{"formula": "Ga₂NAs", "case": "(112̄0) surface slab, about 7 Å thick (on the ordered crystal's own axes), with P for the outermost As", "xc": "LDA", "ionisation energy [eV]": 5.3}
{"formula": "NbVO5", "sg": "Cm", "case": "(010) surface, 3.7 Å film", "xc": "HSE03", "ionisation energy [eV]": 7.7}
{"formula": "ordered In₀.₈Ga₀.₂P", "sg": "R3m", "case": "(112̄0) face, 6.2 Å film", "xc": "PBE", "ionisation energy [eV]": 5.3}
{"formula": "PbF2", "sg": "P41212", "case": "(001) surface, 12.1 Å film", "xc": "HSE06@PBE", "ionisation energy [eV]": 7.5}
{"formula": "cristobalite-like GeSe₂", "sg": "I4̄2d", "case": "(110) face, 10.2 Å film", "xc": "LDA", "ionisation energy [eV]": 6.2}
{"formula": "Li₂PtF₆", "sg": "P4₂/mnm", "case": "(001) face, 4.6 Å film", "xc": "rSCAN", "ionisation energy [eV]": 7.3}
{"formula": "ordered MoS₀.₂₅Se₁.₇₅", "sg": "Cm", "case": "ultrathin sheet, 1 layer", "xc": "HSE06@PBE", "remark": "doubtful", "ionisation energy [eV]": 5.4}
{"formula": "InAlSbBi", "sg": "R3m", "case": "(112̄0) face, 9.2 Å film", "xc": "HSE06", "ionisation energy [eV]": 4.8}
{"formula": "InAl2SbAs2", "sg": "Imm2", "case": "(100) surface, 10.5 Å film", "xc": "PBEsol+D3(BJ)", "ionisation energy [eV]": 4.9}
{"formula": "wurtzite ZnO", "sg": "P63mc", "case": "(10-10) surface, 11.4 Å film", "xc": "PBEsol", "ionisation energy [eV]": 5.9, "observed": "ionisation energy 8 eV ((10-10) face)"}
{"formula": "2H-CuAlO2", "sg": "P63/mmc", "case": "(11-20) surface, 7.2 Å film", "xc": "optB88-vdW", "ionisation energy [eV]": 5.1}
{"formula": "SnBiSbTe₄", "sg": "R3m", "case": "ultrathin sheet, 1 layer", "xc": "r2SCAN+rVV10", "remark": "doubtful", "ionisation energy [eV]": 5.1}
{"formula": "ordered Hf₀.₅Zr₀.₅O₂", "sg": "C2/m", "case": "(100) face, 17.7 Å film", "xc": "PBE", "remark": "doubtful: the cells may differ in a second way, such as a distortion that only some of them made, so their differences needn't come from the stated change", "ionisation energy [eV]": 6.8}
{"formula": "ordered Mg₀.₅Zn₀.₅Se", "case": "(112̄0) surface slab, about 8 Å thick ({110} on the underlying cubic axes), with Te for the outermost Se", "xc": "PW91", "ionisation energy [eV]": 5.7}
{"formula": "Hf₂ZrTiS₈", "sg": "P2/m", "case": "ultrathin sheet, 2 layers", "xc": "r2SCAN+rVV10", "ionisation energy [eV]": 6.6}
{"formula": "BiSbS₃", "case": "ultrathin sheet", "xc": "PBE", "ionisation energy [eV]": 6.0}
{"formula": "LaScAl2O6", "sg": "Imm2", "case": "(100) surface, 5.3 Å film", "xc": "PBE", "remark": "doubtful: the cells may differ in a second way, such as a distortion that only some of them made, so their differences needn't come from the stated change", "ionisation energy [eV]": 4.9}
{"formula": "2H-GaAs", "case": "(112̄0) face, 4.0 Å film", "xc": "vdW-DF-C09", "ionisation energy [eV]": 5.4, "observed": "GaAs (phase not stated): ionisation energy 5.47 eV (photothreshold)"}
{"formula": "rock-salt LiH", "case": "(110) face, 18.3 Å film", "xc": "LAK", "ionisation energy [eV]": 4.7}
{"formula": "alpha-SnS", "case": "ultrathin sheet, 3 layers", "xc": "rev-vdW-DF2", "ionisation energy [eV]": 4.6, "observed": "SnS (Pnma): ionisation energy 4.71 eV (single crystal, 300 K, XPS)"}
{"formula": "alpha-CsHF₂", "sg": "I4/mcm", "case": "(100) face, 6.1 Å film", "xc": "LDA", "ionisation energy [eV]": 7.7}
{"formula": "ThOS", "sg": "P4/nmm", "case": "(100) surface, 7.9 Å film", "xc": "HSE06", "ionisation energy [eV]": 5.6}
{"formula": "GaCl₂", "sg": "Pnna", "case": "(001) face, 9.5 Å film", "xc": "HSE06@PBE", "ionisation energy [eV]": 7.6}
{"formula": "BiSbTe3", "sg": "C2/m", "case": "sheet, 2 layers", "xc": "r2SCAN+rVV10", "ionisation energy [eV]": 4.9}
{"formula": "HfSnO₄", "sg": "P2₁/c", "case": "(001) face, 10.7 Å film", "xc": "PBEsol", "ionisation energy [eV]": 6.7}
{"formula": "ordered GeAs₀.₅P₀.₅", "case": "ultrathin sheet", "xc": "PBE0@PBE", "ionisation energy [eV]": 6.1}
{"formula": "Al3NPAs", "sg": "P3m1", "case": "(11-20) surface, 5.5 Å film", "xc": "WC", "ionisation energy [eV]": 5.1}
{"formula": "SnS₂", "sg": "I4̄2d", "case": "(110) face, 7.8 Å film", "xc": "MS2", "ionisation energy [eV]": 6.7, "observed": "SnS2 (P-3m1): ionisation energy 6.54 eV"}
{"formula": "zinc-blende AlP", "sg": "F-43m", "case": "(110) surface, 3.9 Å film", "xc": "revPBE+D3(BJ)", "ionisation energy [eV]": 6.0}
{"formula": "ordered Al₀.₅Ga₀.₅As", "sg": "Cm", "case": "(010) face, 11.9 Å film", "xc": "HSE06@PBE", "ionisation energy [eV]": 5.6}
{"formula": "MgH₄ZnO₄", "sg": "P2/m", "case": "ultrathin sheet, 2 layers", "xc": "LDA", "ionisation energy [eV]": 3.9}
{"formula": "ordered Cd₀.₅Hg₀.₅Te", "sg": "P3m1", "case": "(112̄0) face, 4.6 Å film", "xc": "PBEsol", "ionisation energy [eV]": 5.4}